DFT results

crystal & space group & case & measured & theory & remark & result \\
\hline
NiMgGa & Amm2, #38 & - & - & PBEsol & - & volume per atom 16.1 Å3/atom \\
Si$_5$C$_3$ & Amm2, #38 & external pressure of 8 GPa & - & GFN1-xTB (tight binding) & - & N(E) within ~0.2 eV of E$_F$ 0.221 states/eV per atom \\
HgMnSSe & Cm, #8 & - & - & r2SCAN & not the ground state & largest local spin magnetic moment μ$_{spin}$ 4.443 Bohr magnetons \\
Cu$_2$HgBrCl$_2$I & P1, #1 & (001) plane strained biaxially by +0.8% & - & GFN1-xTB (tight binding) & - & volume per atom 28.5 Å3/atom \\
Ba$_3$SiSeS$_3$O & R3m, #160 & - & - & WC & doubtful: it includes the strain energy of another functional's geometry & mixing energy relative to Ba$_3$SiS$_4$O and Ba$_3$SiSe$_4$O in the R3m structure -4.866 meV/atom \\
Co4Ti3Fe & Im-3m & on the lattice of Co4Mn3Fe & - & r2SCAN & without LO-TO splitting & highest optical phonon frequency at Γ 380 cm^-1 \\
Nb$_3$W$_2$Al & P4/mmm, #123 & - & - & PET-OMat-S (machine-learned potential) & - & lowest optical-branch frequency at the BZ center (negative for an imaginary mode) 88.73 cm^-1 \\
MgCuIn & F-43m, #216 & - & - & PET-OMat-S (machine-learned potential) & - & K$_0$ 59 GPa \\
Sr$_3$BAsO$_3$ & P6$_3$/mmc, #194 & - & - & PBEsol & - & theoretical smallest valence-to-conduction band gap at the same k-point 2.175 eV \\
YInSc$_2$Te$_2$ & P4mm, #99 & - & - & PET-OMat-S (machine-learned potential) & - & lowest optical-branch frequency at the BZ center (negative for an imaginary mode) 25.35 cm^-1 \\
Ga$_2$Al$_4$P$_3$Sb$_3$ & P-4m2, #115 & - & - & PET-MAD-S 1.6+D3(BJ) (machine-learned potential) & - & elastic stiffness coefficient c$_{44}$ 46.78 GPa; Hill-averaged Poisson ratio 0.265; empirical Vickers hardness estimate 5.450 GPa; polycrystalline longitudinal sound velocity 5.288 km/s; isotropic aggregate V$_S$ 2.991 km/s; Θ$_D$ (elastic) 342.4 K \\
CaRu2GeAs & I4mm & -0.5% biaxial strain in the (100) plane & - & PET-OMat-S (machine-learned potential) & - & lowest optical-branch frequency at the BZ center (negative for an imaginary mode) 133.5 cm^-1 \\
AgMn2InTe4 & I-42m & +1.5% biaxial strain in the (001) plane & - & HSE06 & - & theoretical smallest valence-to-conduction band gap at the same k-point 2.000 eV; largest local spin magnetic moment μ$_{spin}$ 4.616 Bohr magnetons; E(ε) − E(0) 1.839 meV/atom; average in-plane stress (tensile positive) 0.578 GPa \\
KScIn$_2$I$_5$Cl & P1, #1 & - & - & PET-MAD-S 1.6 (machine-learned potential) & without LO-TO splitting & highest optical phonon frequency at Γ 286 cm^-1 \\
LaYInCd & F-43m, #216 & - & - & MACE-MPA-0 (machine-learned potential) & - & lowest optical-branch frequency at the BZ center (negative for an imaginary mode) 71.79 cm^-1 \\
NaSnAs & P3m1, #156 & - & NaSnAs (P63mc): band gap = 0.65 eV (powder, diffuse reflectance) & r2SCAN+D3(BJ) & - & theoretical electronic band gap 0.64 eV \\
Cu$_2$ZnSiSe$_2$Te$_2$ & Fmm2, #42 & [001] axis strained uniaxially by -1% & - & PBEsol & - & lowest optical-branch frequency at the BZ center (negative for an imaginary mode) 50.17 cm^-1 \\
Na$_2$MgHgF$_6$ & R3, #146 & ε = +1% along [1-100], all other strain components zero & - & r2SCAN & - & E(ε) − E(0) 0.417 meV/atom; uniaxial stress σ (positive in tension) 1.006 GPa \\
Rh$_2$Ni$_3$ & Immm, #71 & (100) plane strained biaxially by -1.5% & - & PBEsol & - & lowest optical-branch frequency at the BZ center (negative for an imaginary mode) 105.2 cm^-1 \\
Mg$_5$S$_2$Se$_2$Te & R3m, #160 & - & - & PET-MAD-S 1.6 (machine-learned potential) & - & isotropic shear modulus μ (Hill approximation) 18.46 GPa; isotropic Young's modulus in the Voigt–Reuss–Hill (VRH) scheme 49.08 GPa; elastic stiffness coefficient c$_{11}$ 74.32 GPa; elastic stiffness coefficient c$_{12}$ 38.57 GPa; elastic stiffness coefficient c$_{13}$ 31.19 GPa; elastic stiffness coefficient c$_{33}$ 81.57 GPa \\
Ga$_3$PSb$_2$ & P3m1, #156 & external pressure of 0.5 GPa & - & r2SCAN & - & N(E) within ~0.2 eV of E$_F$ 0.029 states/eV per atom \\
LiNbSeO$_6$ & R3, #146 & at the lattice parameters of LiNbTeO$_6$ & - & r2SCAN & - & theoretical electronic band gap 1.54 eV \\
Ga$_2$AlBN$_4$ & P-42m, #111 & - & - & evGW@r2SCAN & - & theoretical smallest valence-to-conduction band gap at the same k-point 4.828 eV \\
In$_2$Ge$_2$O$_7$ & Fd-3m, #227 & - & In2Ge2O7 (C2/m): volume = 12.73 Å³/atom (300 K, diffraction) & r2SCAN+D3(BJ) & - & volume per atom 10.4 Å3/atom \\
CuAlSeS & Cm & - & - & SevenNet-0 (machine-learned potential) & - & isotropic shear modulus μ (Hill approximation) 21.16 GPa; isotropic Young's modulus in the Voigt–Reuss–Hill (VRH) scheme 57.41 GPa; highest zone-center phonon frequency of the computed cell 465.2 cm^-1; mixing energy relative to CuAlSe$_2$ and CuAlS$_2$ in the P3m1 structure 11.18 meV/atom; Hill-averaged Poisson ratio 0.357; polycrystalline longitudinal sound velocity 4.834 km/s \\
CuAl$_4$Si & I4$_1$/amd, #141 & - & - & SevenNet-0 (machine-learned potential) & - & volume per atom 16.9 Å3/atom \\
Ti$_2$SiGe$_3$ & Amm2, #38 & - & - & SCAN & - & volume per atom 15.4 Å3/atom \\
ZrPt$_2$Ni & P4/mmm, #123 & - & - & SevenNet-l3i5 (machine-learned potential) & - & volume per atom 15.6 Å3/atom \\
YNbO$_4$ & P2/c, #13 & external pressure of 2.5 GPa & - & HSE06+BSE & - & ground-state direct-exciton binding energy 1.075 eV; optical gap (lowest bright exciton) 4.800 eV; RI at 589 nm (incl. excitons) 2.245 \\
CsRbNaAlH$_6$ & F-43m, #216 & (001) plane strained biaxially by -1% & - & AM05 & - & volume per atom 14.9 Å3/atom \\
AuAlS$_2$ & C2/c, #15 & (001) plane strained biaxially by -1.5% & - & GW (G0W0@HSE06) & - & theoretical smallest valence-to-conduction band gap at the same k-point 2.140 eV \\
Pt3In4 & R-3m & - & - & MACE-MPA-0 (machine-learned potential) & without LO-TO splitting & highest optical phonon frequency at Γ 160 cm^-1 \\